3C-CSi, biaxially strained by +3% in the (001) plane / GLLB-SC / calculated band gap: 1.86 eV [observed: unstrained CSi (3C, F-43m): band gap 2.3 eV (indirect)]
WC-type MoP, biaxially strained by +2.4% in the (0001) plane / SevenNet-l3i5 (machine-learned potential) (remark: without LO-TO splitting) / highest Γ-point phonon frequency: 361 cm^-1 [observed: unstrained MoP (P-6m2): highest zone-centre phonon 409 cm⁻¹ (single crystal, Raman at room temperature)]
MgSi8Ti11 (P4/m, tetragonal) / PET-MAD-S 1.6 (machine-learned potential) / compression modulus: 125 GPa
Ta3Nb4N7 (C2/m) / PBEsol / volume: 10.5 Å³ per atom